Computed values

[PBE] rhombohedral H2HfO6Te [No. 148] (remark: without LO-TO splitting): highest-frequency Γ mode without LO–TO splitting = 1311 cm^-1
[PBEsol] orthorhombic AlCo2Ni [No. 47]: mass per unit volume = 7.704 g/cm3, average nearest-neighbour interatomic distance = 2.453 angstrom, cell length a = 2.578 angstrom, unit-cell edge length c = 5.074 angstrom, mean bond length between the Ni site and its 12 nearest neighbours = 2.480 angstrom
[r2SCAN+D3(BJ)] BiTeI [P63mc]: formation energy = -0.53 eV per atom; vs experiment: BiTeI (P3m1): formation enthalpy = -82.58 kJ/mol (298 K, EMF data of Aliev and Babanly 2008)
[PBE] orthorhombic Ag9AuIn2 [No. 65], at 12 GPa: V/N = 16.8 Å3/atom
[PBE] Bi3SSb3Se2Te6, atomically thin sheet, +3% uniaxial strain in its plane, at right angles to a shortest lattice vector: strain energy = 3.954 meV/atom, σ2D (uniaxial, tensile positive) = 1.377 N/m
[PET-OMAD-S (machine-learned potential)] TiSeTe, sheet: lowest optical phonon frequency at Γ (imaginary shown as negative) = 61.54 cm^-1
[PBE] D019 Fe3Ga: density of states within about 0.2 eV of the Fermi energy = 0.590 states/eV per atom, spin polarization near the Fermi level = -34.68 %, highest spin magnetic moment among all atomic sites = 2.258 Bohr magnetons; vs experiment: Fe3Ga (Fm-3m): ordered moment = 1.7 μB (for Fe)
[LDA+U] monoclinic O9Pb3SnTi2 [No. 6], +0.75% biaxial strain in the (001) plane (remark: doubtful): electron effective mass m* = 0.88 mₑ
[PBE] orthorhombic As2In5P2Sb [No. 44], +1.5% biaxial strain in the (001) plane: V/N = 29.9 Å3/atom
[PBEsol] rhombohedral OZr3 [No. 155]: theoretical band gap = 0.00 eV
[optB88-vdW] triclinic K2Li8NbO10Ta [No. 1], -0.8% biaxial strain in the (010) plane (remark: doubtful): electron effective mass m* = 6.48 mₑ
[SevenNet-0 (machine-learned potential)] trigonal CoFeNa2O4 [No. 164]: G_VRH = 37.29 GPa, polycrystalline Young's modulus (Hill) = 98.78 GPa, second-order elastic constant C11 = 171.4 GPa, second-order elastic constant C12 = 90.14 GPa, second-order elastic constant C13 = 38.42 GPa, second-order elastic constant C33 = 173.4 GPa
[PBE] orthorhombic Cr2MoSi6 [No. 21], -1.6% biaxial strain in the (001) plane: V/N = 12.2 Å3/atom
[GW (G0W0@PBE)] orthorhombic O9TeW2 [No. 65]: theoretical minimum direct band gap = 2.180 eV
[HSE06@PBE] orthorhombic CdI3Tl [No. 63], on the lattice of TlGeI3: theoretical band gap = 2.85 eV
[PBEsol] rhombohedral Co3RuSi4 [No. 146], +1.5% shear strain between [0001] and [1-100]: density of states within about 0.2 eV of the Fermi energy = 0.603 states/eV per atom, spin polarization near the Fermi level = -36.35 %, highest spin magnetic moment among all atomic sites = 0.248 Bohr magnetons, strain energy = 0.866 meV/atom, shear stress τ = 1.653 GPa
[PBEsol] trigonal Pb9Si3Sn4 [No. 156]: density of states within about 0.4 eV of the Fermi energy = 0.285 states/eV per atom
[PBE] CoTe2, atomically thin sheet, +2% biaxial strain in its plane: average nearest-neighbour interatomic distance = 2.561 angstrom, vertical distance between the top and bottom atoms = 2.831 angstrom, minimum first-shell distance around Te = 2.561 angstrom, longest Te–neighbour distance in the first coordination sphere = 2.561 angstrom
[PBE] monoclinic GeO12Si2Sn3 [No. 3], at 2.5 GPa (remark: without LO-TO splitting): highest-frequency Γ mode without LO–TO splitting = 988 cm^-1
[PBEsol] monoclinic AgAlTe2 [No. 6], +3% uniaxial strain along [100] (remark: doubtful: the average over energy may be far from the value at the Fermi level itself, and can even change the other way): density of states within about 0.4 eV of the Fermi energy = 0.472 states/eV per atom
[SevenNet-l3i5 (machine-learned potential)] cubic Cd2MgO6Te [No. 225]: V/N = 12.3 Å3/atom
[r2SCAN] trigonal Cd3Hg3S5Se [No. 156], -1% biaxial strain in the (0001) plane: cell length a = 4.172 angstrom, unit-cell edge length c = 20.79 angstrom, mass per unit volume = 6.246 g/cm3, average nearest-neighbour interatomic distance = 2.560 angstrom, minimum first-shell distance around S = 2.543 angstrom, longest S–neighbour distance in the first coordination sphere = 2.567 angstrom
[LDA] tetragonal ordered PbS0.25Se0.75 [No. 123] (remark: doubtful: it includes the strain energy of another functional's geometry): formation energy = -0.52 eV per atom
[PBE+D3(BJ)] trigonal MoNbS3Se [No. 156], +1% uniaxial strain along [1-100], other dimensions held: density of states within about 0.2 eV of the Fermi energy = 0.457 states/eV per atom, strain energy = 0.917 meV/atom, σ_uniaxial (tensile > 0) = 1.893 GPa